DFT results

* Ti3Ir2NiInAl2 (Amm2): r²SCAN lattice constant a 3.046 Å, lattice constant b 12.51 Å, lattice constant c 7.229 Å
* Nb6WAl (Pm-3), Ga substituting for Al, 1 in 4: r²SCAN lattice constant a 5.193 Å, mean distance from the doped site to its 12 nearest neighbours 2.913 Å, change in volume per atom -0.137 %
* YAu2Al3 (P6/mmm): r²SCAN lattice constant a 5.497 Å, lattice constant c 4.256 Å
* YRuSi (Pnma): r²SCAN lattice constant a 6.999 Å, lattice constant b 4.323 Å, lattice constant c 7.083 Å, density 6.758 g/cm³, mean distance to the nearest neighbour 2.606 Å, shortest distance between two atoms 2.442 Å
* Mg2LaCo9 (C2/m): GGA-PBEsol lattice constant a 8.408 Å, lattice constant b 4.854 Å, lattice constant c 8.289 Å
* η-uranium trioxide: GGA-PBEsol lattice constant a 5.196 Å, lattice constant b 5.471 Å, lattice constant c 7.422 Å; vs lab value: a = 5.224 Å (X-ray diffraction, on the paper's own axes)
* Sc3Ir2NiSn3 (P-62m): r²SCAN lattice constant a 7.494 Å, lattice constant c 3.354 Å
* In2GaP3 (P-4m2): r²SCAN lattice constant a 4.061 Å, lattice constant c 17.35 Å
* Sr2Ir3AgGa4 (C222), Si_Ga defect (site 3 of 3), 1 of 12 replaced: GGA-PBEsol lattice constant a 6.088 Å, lattice constant b 6.093 Å, lattice constant c 10.27 Å, mean distance from the doped site to its 5 nearest neighbours 2.442 Å, change in volume per atom -0.544 %
* FeCo7 (Fm-3m), Ru_Fe defect, 1 of 4 replaced: GGA-PBEsol lattice constant a 6.971 Å, mean distance from the doped site to its 12 nearest neighbours 2.487 Å, change in volume per atom 0.504 %
* W2Se3Te (Pmm2), Bi_W defect (site 1 of 4), 1 of 8 replaced: r²SCAN+rVV10 lattice constant a 3.471 Å, lattice constant b 13.32 Å, lattice constant c 6.005 Å, mean distance from the doped site to its 6 nearest neighbours 2.760 Å, change in volume per atom 5.272 %
* enargite-type Cu3SbS4, Br_S defect (site 2 of 3), 1 of 16 replaced: r²SCAN lattice constant a 7.538 Å, lattice constant b 6.549 Å, lattice constant c 6.390 Å, change in volume per atom 1.889 %